Simulation summary

r2SCAN gives a Mg-on-Au substitution (Mg_Au) in LaAuO3 [#11] (1 out of 6) a lattice constant a of 3.924 Å, a unit-cell parameter b of 6.575 Å, a c of 6.254 Å, an avg. dopant–NN distance (4 neighbors) of 2.010 Å and a volume change per atom of -0.691 %.
HSE06 predicts that Co substituting for Mg (4-fold site) in Mg2SiO4 [Cmc21] (1 in 12) has a lattice constant a of 2.759 Å, a unit-cell parameter b of 9.390 Å, a c of 9.372 Å and a volume change per atom of 0.311 %.
Measurements on LaPtGe2 (Cmcm) find a = 4.377, b = 17.186, c = 4.394 Å (X-ray diffraction, on the paper's own axes). r2SCAN predicts that LaPtGe2 [#63] has a lattice constant a of 4.429 Å, a unit-cell parameter b of 17.26 Å, a c of 4.436 Å, a D_calc of 9.389 g/cc, a mean nearest-neighbor separation of 2.692 Å and an average nearest-neighbor distance around Ge (CN = 3) of 2.525 Å.
r2SCAN gives a Sr-on-La substitution (Sr_La) in LaSc5Al4 [#123] (1 out of 4) a lattice constant a of 3.381 Å, a c of 18.97 Å, an avg. dopant–NN distance (12 neighbors) of 3.552 Å and a volume change per atom of 1.056 %.
When NaGdS2 (R-3m) is measured, a = 4.013, c = 19.919 Å (293 K, diffraction). PBEsol gives NaGdS2 [#166] a lattice constant a of 3.981 Å and a c of 19.71 Å.
r2SCAN gives Cu4Al [#87] a lattice constant a of 5.751 Å, a c of 3.608 Å, a D_calc of 7.824 g/cc, a mean nearest-neighbor separation of 2.556 Å and a shortest interatomic distance of 2.555 Å.
r2SCAN predicts that Sr4Ti4O11 [#25] has a lattice constant a of 5.542 Å, a unit-cell parameter b of 7.807 Å, a c of 5.544 Å, a D_calc of 4.971 g/cc, a mean nearest-neighbor separation of 2.088 Å and an average nearest-neighbor distance around Ti (CN = 5) of 1.951 Å.
r2SCAN gives Sn substituting for As in H6AsNO4 [I-42d] (1 in 4) a lattice constant a of 7.777 Å, a c of 7.911 Å, an avg. dopant–NN distance (4 neighbors) of 1.950 Å and a volume change per atom of 6.703 %.
r2SCAN gives a Ge-on-P substitution (Ge_P) (site 1 of 2) in Ga5P2AsSb2 [#5] (1 out of 6) a lattice constant a of 5.756 Å, a unit-cell parameter b of 29.11 Å, a c of 4.080 Å, an avg. dopant–NN distance (4 neighbors) of 2.445 Å and a volume change per atom of 0.762 %.
r2SCAN predicts that YIrSi3 [#107] has a lattice constant a of 4.174 Å, a c of 9.784 Å, a D_calc of 7.118 g/cc, a mean nearest-neighbor separation of 2.485 Å and a shortest interatomic distance of 2.324 Å.
r2SCAN predicts that an In-on-Zn substitution (In_Zn) in Zn2SbNi3O8 [#166] (1 out of 4) (remark: not the ground state) has a lattice constant a of 5.956 Å, a c of 15.01 Å, an avg. dopant–NN distance (4 neighbors) of 2.052 Å and a volume change per atom of 3.011 %.
r2SCAN predicts that a Sn-on-Ti substitution (Sn_Ti) (site 2 of 3) in Ti3TaGa2N2 [#156] (1 out of 12) has a lattice constant a of 3.010 Å, a c of 13.68 Å and a volume change per atom of 2.448 %.
HSE06 gives a S-on-O substitution (S_O) (site 3 of 3) in Sr3MoO6 [#14] (1 out of 24) a lattice constant a of 5.820 Å, a unit-cell parameter b of 6.169 Å, a c of 10.22 Å, a mean separation between the doped site and its nearest neighbour (NN) of 2.524 Å and a volume change per atom of 2.494 %.
r2SCAN gives In5Al2As4Sb3 [#8] a lattice constant a of 31.27 Å, a unit-cell parameter b of 4.371 Å and a c of 6.162 Å.
r2SCAN gives Hg2SeTe [#122] a lattice constant a of 6.387 Å, a c of 12.76 Å, a D_calc of 7.757 g/cc, a mean nearest-neighbor separation of 2.732 Å and a shortest interatomic distance of 2.697 Å.
r2SCAN gives In substituting for Cd in CdZn3Se2Te2 [P3m1] (1 in 4) a lattice constant a of 4.237 Å, a c of 14.11 Å, an avg. dopant–NN distance (4 neighbors) of 2.773 Å and a volume change per atom of 1.025 %.